Calculated properties

- GaAl2BP4 (space group R3m): r²SCAN unit-cell parameter a 3.711 Å, unit cell dimension c 36.83 Å, mass per unit volume 2.931 g/cm³, average distance from each atom to its closest neighbor 2.219 Å
- AlN (space group P42/mnm), +3% uniaxial strain along [110]: r²SCAN unit-cell parameter a 5.352 Å, unit cell dimension c 3.076 Å, mass per unit volume 3.092 g/cm³, average distance from each atom to its closest neighbor 1.870 Å, shortest center-to-vertex distance in the N coordination polyhedron 1.860 Å, longest center-to-vertex distance in the N coordination polyhedron 1.926 Å [expt.: unstrained AlN (wurtzite, P63mc): density 3.3 g/cm³ (298 K)]
- ordered Ga0.75Al0.25P (space group P-4m2), +1.5% biaxial strain in the (001) plane: r²SCAN unit-cell parameter a 3.919 Å, unit cell dimension c 10.75 Å, mass per unit volume 3.621 g/cm³, average distance from each atom to its closest neighbor 2.375 Å, shortest center-to-vertex distance in the P coordination polyhedron 2.374 Å, longest center-to-vertex distance in the P coordination polyhedron 2.379 Å
- R-Nb2O5, -2% uniaxial strain along [010]: r²SCAN unit-cell parameter a 13.04 Å, lattice parameter b 3.746 Å, unit cell dimension c 3.989 Å, mass per unit volume 4.531 g/cm³, average distance from each atom to its closest neighbor 1.848 Å, shortest center-to-vertex distance in the Nb coordination polyhedron 1.775 Å [expt.: unstrained Nb2O5 (phase not stated): density 4.55 g/cm³]
- NbAu2Ga (space group Cmmm): r²SCAN unit-cell parameter a 4.206 Å, lattice parameter b 4.213 Å, unit cell dimension c 7.720 Å, mass per unit volume 13.51 g/cm³, average distance from each atom to its closest neighbor 2.838 Å, avg. distance from Nb to its 12 NNs 2.918 Å
- LaYTa2O8 (space group P2), +2.4% biaxial strain in the (001) plane: r²SCAN unit-cell parameter a 5.338 Å, lattice parameter b 5.738 Å, unit cell dimension c 5.305 Å, mass per unit volume 7.381 g/cm³, average distance from each atom to its closest neighbor 1.996 Å, shortest center-to-vertex distance in the Ta coordination polyhedron 1.877 Å
- ordered In0.2Al0.8N (space group Imm2), -2% biaxial strain in the (001) plane: r²SCAN unit-cell parameter a 3.098 Å, lattice parameter b 15.63 Å, unit cell dimension c 4.576 Å, mass per unit volume 4.388 g/cm³, average distance from each atom to its closest neighbor 1.897 Å, shortest center-to-vertex distance in the Al coordination polyhedron 1.861 Å
- SrZrN2 (space group R-3m), +3.6% biaxial strain in the (0001) plane: HSE06 unit-cell parameter a 3.484 Å, unit cell dimension c 17.46 Å, mass per unit volume 5.613 g/cm³, average distance from each atom to its closest neighbor 2.406 Å, shortest center-to-vertex distance in the Sr coordination polyhedron 2.673 Å, longest center-to-vertex distance in the Sr coordination polyhedron 2.673 Å [expt.: unstrained SrZrN2 (R-3m): a = 3.373, c = 17.676 Å (powder X-ray diffraction)]
- elpasolite Cs2LiYCl6: r²SCAN unit-cell parameter a 10.47 Å, mass per unit volume 3.319 g/cm³, average distance from each atom to its closest neighbor 2.827 Å [expt.: a = 10.486 Å (diffraction), density 3.31 g/cm³]
- InSb: r²SCAN unit-cell parameter a 6.556 Å, mass per unit volume 5.575 g/cm³, average distance from each atom to its closest neighbor 2.839 Å, avg. distance from Sb to its 4 NNs 2.839 Å [expt.: a = 6.48 Å (300 K), density 5770 kg/m³ (cubic -43m)]
- ordered BaS0.25Se0.75 (space group Cmmm): r²SCAN unit-cell parameter a 9.324 Å, lattice parameter b 13.18 Å, unit cell dimension c 4.661 Å, mass per unit volume 4.743 g/cm³, average distance from each atom to its closest neighbor 3.278 Å
- Cu2HgBrCl2I (space group P1): HSE06 unit-cell parameter a 5.895 Å, lattice parameter b 5.947 Å, unit cell dimension c 6.867 Å, mass per unit volume 5.030 g/cm³, average distance from each atom to its closest neighbor 2.441 Å, shortest center-to-vertex distance in the Cl coordination polyhedron 2.326 Å
- Cs2HgSe (space group Fm-3m): HSE06 unit-cell parameter a 8.714 Å, mass per unit volume 5.475 g/cm³, average distance from each atom to its closest neighbor 3.773 Å
- Mg3Zr2TiN6 (space group C2/m): r²SCAN unit-cell parameter a 5.454 Å, lattice parameter b 9.455 Å, unit cell dimension c 5.395 Å, mass per unit volume 4.907 g/cm³, average distance from each atom to its closest neighbor 2.163 Å, angle β between the conventional lattice vectors a and c 109.6 °
- CsCl-type RuSi, -2.4% uniaxial strain along [111]: r²SCAN unit-cell parameter a 2.908 Å, mass per unit volume 8.728 g/cm³, average distance from each atom to its closest neighbor 2.462 Å, shortest center-to-vertex distance in the Si coordination polyhedron 2.462 Å, longest center-to-vertex distance in the Si coordination polyhedron 2.537 Å, avg. transverse strain εT 0.923 % [expt.: unstrained RuSi (CsCl type, Pm-3m): a = 2.909 Å; unstrained RuSi (β, B2, Pm-3m): density 8.5 g/cm³]
- SrGeF6 (space group Fm-3m), +1.2% biaxial strain in the (111) plane: r²SCAN unit-cell parameter a 8.425 Å, mass per unit volume 3.048 g/cm³, average distance from each atom to its closest neighbor 1.877 Å, shortest center-to-vertex distance in the F coordination polyhedron 1.800 Å, longest center-to-vertex distance in the F coordination polyhedron 1.800 Å, strain perpendicular to the (111) plane -1.940 %
- ordered In0.25Ga0.5Al0.25As (space group Pmm2): r²SCAN unit-cell parameter a 4.078 Å, lattice parameter b 4.082 Å, unit cell dimension c 11.60 Å, mass per unit volume 4.997 g/cm³, average distance from each atom to its closest neighbor 2.483 Å
- RbLiZnS2 (space group C2/c): r²SCAN unit-cell parameter a 7.531 Å, lattice parameter b 11.18 Å, unit cell dimension c 6.327 Å, mass per unit volume 3.301 g/cm³, average distance from each atom to its closest neighbor 2.582 Å, angle β between the conventional lattice vectors a and c 123.1 °
- VMnSe2 (space group P-4m2): rVV10 unit-cell parameter a 3.631 Å, unit cell dimension c 6.093 Å, mass per unit volume 5.452 g/cm³, average distance from each atom to its closest neighbor 2.480 Å
- ScAg3As2O8 (space group C2/m), +1% uniaxial strain along [010]: r²SCAN unit-cell parameter a 9.048 Å, lattice parameter b 5.792 Å, unit cell dimension c 7.187 Å, mass per unit volume 5.716 g/cm³, average distance from each atom to its closest neighbor 1.836 Å, shortest center-to-vertex distance in the Sc coordination polyhedron 2.098 Å
- ordered Al0.25In0.75P0.5As0.25Sb0.25 (space group P1), +2% uniaxial strain along [010]: HSE06 unit-cell parameter a 5.968 Å, lattice parameter b 6.132 Å, unit cell dimension c 7.291 Å, mass per unit volume 4.816 g/cm³, average distance from each atom to its closest neighbor 2.503 Å, shortest center-to-vertex distance in the As coordination polyhedron 2.500 Å
- ordered Ga0.4Sc0.4Al0.2N (space group R3m), at 3 GPa: r²SCAN unit-cell parameter a 3.035 Å, unit cell dimension c 36.98 Å, mass per unit volume 5.511 g/cm³, average distance from each atom to its closest neighbor 2.127 Å, shortest center-to-vertex distance in the Ga coordination polyhedron 2.108 Å, longest center-to-vertex distance in the Ga coordination polyhedron 2.141 Å
- KMgBi (space group P4/nmm), at 4 GPa: r²SCAN unit-cell parameter a 4.714 Å, unit cell dimension c 7.976 Å, mass per unit volume 5.104 g/cm³, average distance from each atom to its closest neighbor 3.092 Å, shortest center-to-vertex distance in the K coordination polyhedron 3.449 Å, longest center-to-vertex distance in the K coordination polyhedron 3.671 Å [expt.: KMgBi (P4/nmm) at ambient pressure: a = 4.881, c = 8.377 Å (295 K, powder X-ray diffraction)]
- VCuAl (space group P4/nmm): r²SCAN unit-cell parameter a 3.065 Å, unit cell dimension c 8.442 Å, mass per unit volume 5.923 g/cm³, average distance from each atom to its closest neighbor 2.506 Å
- ordered Ga0.5Al0.5Te0.5S0.5 (space group P3m1): r2SCAN+D3(BJ) unit-cell parameter a 3.839 Å, unit cell dimension c 8.156 Å, mass per unit volume 4.089 g/cm³, average distance from each atom to its closest neighbor 2.459 Å, avg. distance from Te to its 3 NNs 2.603 Å
- BaVNiP2 (space group I-4m2), +1.6% biaxial strain in the (110) plane: PBEsol unit-cell parameter a 3.874 Å, unit cell dimension c 12.71 Å, mass per unit volume 5.379 g/cm³, average distance from each atom to its closest neighbor 2.507 Å, shortest center-to-vertex distance in the V coordination polyhedron 2.302 Å, longest center-to-vertex distance in the V coordination polyhedron 2.302 Å
- Zn2SiO4 (space group Pbam): r²SCAN unit-cell parameter a 4.926 Å, lattice parameter b 9.319 Å, unit cell dimension c 2.773 Å, mass per unit volume 5.813 g/cm³, average distance from each atom to its closest neighbor 1.850 Å [expt.: Zn2SiO4 (willemite, R-3): density 4 g/cm³]
- stibnite Sb2S3 (space group Pnma), +4.5% biaxial strain in the (001) plane: r2SCAN+D3(BJ) unit-cell parameter a 11.97 Å, lattice parameter b 4.010 Å, unit cell dimension c 10.83 Å, mass per unit volume 4.340 g/cm³, average distance from each atom to its closest neighbor 2.513 Å, shortest center-to-vertex distance in the Sb coordination polyhedron 2.459 Å [expt.: Sb2S3 (Pnma): a = 11.284, b = 3.822, c = 11.203 Å (diffraction, on the paper's own axes); unstrained Sb2S3 (Pnma): density 4.6 g/cm³ (293 K)]
- ordered Zr0.5Ti0.5S2 (space group P-3m1), -1.5% biaxial strain in the (0001) plane: r2SCAN+D3(BJ) unit-cell parameter a 3.495 Å, unit cell dimension c 11.57 Å, mass per unit volume 3.628 g/cm³, average distance from each atom to its closest neighbor 2.482 Å, shortest center-to-vertex distance in the Ti coordination polyhedron 2.438 Å, longest center-to-vertex distance in the Ti coordination polyhedron 2.438 Å
- Sr2IrRuFe2Ge4 (space group C222): PBEsol unit-cell parameter a 5.811 Å, lattice parameter b 10.65 Å, unit cell dimension c 5.810 Å, mass per unit volume 8.040 g/cm³, average distance from each atom to its closest neighbor 2.560 Å
- GaAl4As5 (space group I-4m2): r²SCAN unit-cell parameter a 4.016 Å, unit cell dimension c 28.33 Å, mass per unit volume 4.014 g/cm³, average distance from each atom to its closest neighbor 2.456 Å
- MgBeSn2P2As2 (space group P1), +1% biaxial strain in the (001) plane: HSE06 unit-cell parameter a 5.755 Å, lattice parameter b 5.761 Å, unit cell dimension c 6.989 Å, mass per unit volume 4.233 g/cm³, average distance from each atom to its closest neighbor 2.357 Å, shortest center-to-vertex distance in the Be coordination polyhedron 2.208 Å